{"compound": "Al8As3PSb4", "space_group": "R3m", "method": "rSCAN", "electron effective mass m* [m0]": 0.15}
{"compound": "cubic SrTiO3", "space_group": "Pm-3m", "system": "neutral O vacancy, 35-atom cell", "method": "DFT (PBEsol)", "mean outward relaxation of the nearest neighbours around the defect [angstrom]": 0.150, "maximum host-atom displacement [angstrom]": 0.261}
{"compound": "BN", "system": "Sn incorporated on the B sublattice in a sheet, 1 of 16 replaced", "method": "r2SCAN meta-GGA", "cell length a [angstrom]": 2.511, "thickness between the outermost atoms [angstrom]": 1.943, "average distance from the impurity site to the 3 nearest atoms [angstrom]": 2.006, "relative variation of the area per atom [%]": 0.766}
{"compound": "ordered Hf₀.₅Zr₀.₅N", "space_group": "Pm, No. 6", "system": "C incorporated on the N sublattice (site 2 of 6), doped with 8.33% carbon", "method": "r2SCAN meta-GGA", "density of states within about 0.4 eV of the Fermi energy [states/eV per atom]": 0.291}
{"compound": "Ni₂RuSi₆", "space_group": "P3̄m1, No. 164", "system": "Fe incorporated on the Ni sublattice, doped with 25% iron", "method": "DFT (PBEsol)", "cell length a [angstrom]": 3.822, "c lattice constant [angstrom]": 9.605, "average distance from the impurity site to the 8 nearest atoms [angstrom]": 2.311, "ΔV/V (per-atom volumes) [%]": -0.702}
{"compound": "C₂PdRb₂", "space_group": "P3̄m1, No. 164", "experiment": "volume = 26.30 Å³/atom (diffraction)", "method": "DFT (PBE)", "atomic volume [Å³ per atom]": 27.4}
{"compound": "GaLiS₂", "space_group": "R3m, No. 160", "method": "PBE+D3(BJ)", "Hill shear modulus [GPa]": 19.25, "E_Hill [GPa]": 50.89, "elastic stiffness c11 [GPa]": 91.73, "elastic stiffness c12 [GPa]": 41.29}
{"compound": "CdSb₂Sn", "space_group": "R3m, No. 160", "method": "PET-OMat-S (machine-learned potential)", "incompressibility [GPa]": 35}